DFT results

PBEsol predicts that ordered Hf₀.₂₅Zr₀.₇₅O₂ [Amm2, #38] (biaxial ε∥ = -3%, (001) plane) has a cell volume per atom of 10.5 Å³ per atom.
PBE predicts that KTe₂O₆ [Fd3̄m, #227] has a cell volume per atom of 16.1 Å³ per atom. Experiment gives KTe2O6 (C2/m) a volume of 14.34 Å³/atom (diffraction).
r²SCAN predicts that ordered Sn₀.₂₅Si₀.₇₅ [Pmma, #51] (in the unit cell of GeSi₃) has an average nearest-neighbor distance ⟨dNN⟩ of 2.331 Å and a mean distance between the tin site and the 4 closest atoms of 2.581 Å.
PBEsol gives NiCoPAs [Pmm2, #25] a formation energy from the elements of -0.42 eV per atom.
rev-vdW-DF2 gives WNbS₂Se₂ [Cm, #8] a cell volume per atom of 20.0 Å³ per atom.
AM05+U gives kutnahorite (MnCaC₂O₆) an average electron effective mass of 1.36 mₑ.
vdW-DF predicts that Y₂FeCo₃B₄ (yttrium iron cobalt boride) [C222, #21] (uniaxial [001] strain of +3.6%) has a cell volume per atom of 12.7 Å³ per atom.
HSE06@PBE predicts that wurtzite zinc oxide [P6₃mc, #186] (biaxial ε∥ = -2.4%, (0001) plane) has a calculated direct gap Eg,dir of 2.560 eV. Experiment gives unstrained ZnO (P63mc) a band gap of 3.2 eV (300 K).